[DFT-HSE06] CuLiK₄AsSb (space group Cm, #8): calculated energy gap = 1.6 eV
[DFT-HSE06] Nb-V-Mn compound NbV₄Mn₅ (space group P4/mmm, #123), (101) facet, 11.3 Å thick film: calculated energy gap = 0.0 eV
[mBEEF] (110)-oriented manganese aluminum surface (space group Pm-3m, #221), 10.3 Å thick film: calculated energy gap = 0.0 eV
[DFT-PBEsol] Ni₅As (nickel arsenide) (space group C2/m, #12), (110) facet, 4.1 Å thick film: calculated energy gap = 0.0 eV
[r2SCAN+SOC] Nb-Co-In compound Nb₂Co₂In (space group P4/mbm, #127), (100) facet, 3.5 Å thick film: calculated energy gap = 0.0 eV
[DFT-r2SCAN] Sc5GeTe4 (space group I4/m), (100) surface, 18.2 Å film: calculated energy gap = 0.0 eV
[DFT-PBEsol] InLaSe₃ (indium lanthanum selenide) (space group P2₁/m, #11): calculated energy gap = 0.9 eV
[DFT (LDA)] NaAsS2 (space group C2/c), (001) surface, 13.7 Å film: calculated energy gap = 1.1 eV [measured: bulk NaAsS2 (P21/c): band gap = 2.23 eV]
[DFT-HSE06] (010)-oriented HfTlS₂Cl surface (space group P2₁/m, #11), 12.8 Å thick film: calculated energy gap = 2.1 eV
[DFT-HSE06] SrReF6 (space group Fm-3m), (110) surface, 9.2 Å film: calculated energy gap = 1.9 eV
[HISS] Ca₆AuSb₂ (calcium gold antimonide) (space group P-62m, #189), (10-10) facet, 7.1 Å thick film: calculated energy gap = 0.0 eV
[HISS] (110)-oriented orthorhombic platinum silicide surface, 4.5 Å thick film: calculated energy gap = 0.0 eV [measured: bulk PtSi (B31, Pnma): band gap = 0 eV (a metal, no gap)]
[DFT (LDA)] LaZnAsN (space group P63mc): calculated energy gap = 0.0 eV
[revTPSS] BiSb₃S₃Te₃ (space group Pm, #6) (remark: doubtful: the gap is so narrow that the bands may be crossed or inverted): calculated energy gap = 0.1 eV
[WC] LaCo2B2 (space group I4/mmm), (100) surface, 7.1 Å film: calculated energy gap = 0.0 eV [measured: bulk LaCo2B2 (I4/mmm): band gap = 0 eV (metallic, no gap)]
[DFT-HSE06] WCu4Al3 (space group P4/mmm), (110) surface, 7.8 Å film: calculated energy gap = 0.0 eV
[HISS] Ti2Ta2Zn (space group Fmmm): calculated energy gap = 0.0 eV
[DFT-HSE06] LuSF (space group R-3m), (11-20) surface, 5.8 Å film: calculated energy gap = 3.4 eV
[HSEsol] Bi₂SOTe (space group I-4m2, #119): calculated energy gap = 0.3 eV
[OFR2] ScPd2AgGa2 (space group P-3m1), (11-20) surface, 8.8 Å film: calculated energy gap = 0.0 eV
[DFT-HSE06] Zr-Nb-Au compound Zr₂NbAu (space group P4/mmm, #123), (110) facet, 7.3 Å thick film: calculated energy gap = 0.0 eV
[DFT-PBEsol] In₄WMoNa₂F₁₂ (space group I4/mmm, #139) (remark: doubtful: a missing or small moment may come from starting with too little spin, or none): calculated energy gap = 0.0 eV
[DD-RSH-CAM] CuAgB2S4 (space group I-4): calculated energy gap = 3.3 eV
[DFT-HSE06] mercury sulfide (space group C2, #5): calculated energy gap = 2.1 eV [measured: HgS (red HgS, P3121): band gap = 2.1 eV]
[DFT (LDA)] BiNO₄ (space group Aem2, #39), ultrathin sheet, thickness of 2 layers: calculated energy gap = 2.6 eV
[DFT-PBEsol] Ta5Fe (space group P4/mmm), (101) surface, 9.1 Å film: calculated energy gap = 0.0 eV
[HSEsol] La-Ag-Al compound LaAg₂Al₂ (space group P4/nmm, #129), (100) facet, 6.6 Å thick film: calculated energy gap = 0.0 eV
[DFT-PBEsol] Hf-Pt compound HfPt₇ (space group I4/mmm, #139), (100) facet, 3.9 Å thick film: calculated energy gap = 0.0 eV
[HSE12s] Ti-Ru-Ni-Al compound TiRu₂Ni₃Al₄, (110) slab, thickness: approx. 8 Å: calculated energy gap = 0.0 eV
[DFT-r2SCAN] BeCd₃HgS₅ (beryllium cadmium mercury sulfide) (space group P1, #1): calculated energy gap = 1.6 eV
[N12] SnGe2 (space group I41/amd), (101) surface, 8.2 Å film, hydrogen-capped: calculated energy gap = 0.3 eV
[DFT-PBEsol] Ti-Ta-Mo compound TiTaMo₄ (space group Cmmm, #65): calculated energy gap = 0.0 eV